DFT results

According to r2SCAN, Pt2Cu2InSn in I4mm has a cell volume per atom of 17 A^3/atom.
According to r2SCAN, In2GaTe2Se in P-3m1 has a cell volume per atom of 27 A^3/atom.
According to SevenNet-l3i5 (machine-learned potential), La2SbO2 in I4/mmm has a cell volume per atom of 23 A^3/atom.
According to WC, RbNa2BN2 in I4/mmm has a cell volume per atom of 16 A^3/atom.
According to PBEsol, HfCuSi2 in P4/nmm (-2.4% biaxial strain in the (001) plane) has a cell volume per atom of 14 A^3/atom.
According to vdW-DF, FeSnF6 in R-3 has a cell volume per atom of 14 A^3/atom. When FeSnF6 (R-3) is measured, the volume is 14.09 Å³/atom (diffraction).
According to PBEsol, HfNb2Si2C5 in R3m has a cell volume per atom of 13 A^3/atom.
According to HSE06, SnGe3S2Se2 in R3m (-1% biaxial strain in the (0001) plane) (remark: doubtful: it relaxed to a cell whose proportions differ from the given one's by over 8%) has a cell volume per atom of 23 A^3/atom.
At the vdW-DF3-opt1 level, Sr4Ir4CdInSi2 in I4mm shows a cell volume per atom of 24 A^3/atom.
According to SCAN+rVV10, In2SnTeO8 in Cmmm (at 6 GPa) has a cell volume per atom of 12 A^3/atom.
At the PBEsol level, Rh2CdMg3 in Cmmm shows a cell volume per atom of 16 A^3/atom.
According to PET-OMat-S (machine-learned potential), Fe5Ni in P4/mmm (-3% uniaxial strain along [001]) (remark: not the ground state) has a cell volume per atom of 11 A^3/atom.
According to HSE06+D3(BJ), ZrSn2S4Se2 in P3m1 (-3% uniaxial strain along [11-20]) has a cell volume per atom of 22 A^3/atom.
According to AM05, Ba2ZrGeO6 in P4/mmm has a cell volume per atom of 13 A^3/atom.
According to PBEsol+D3, SrAl2Bi2 in P63/mmc has a cell volume per atom of 31 A^3/atom.
At the PBEsol level, MgZnO2 in P-6m2 (+0.8% uniaxial strain along [1-100]) shows a cell volume per atom of 11 A^3/atom.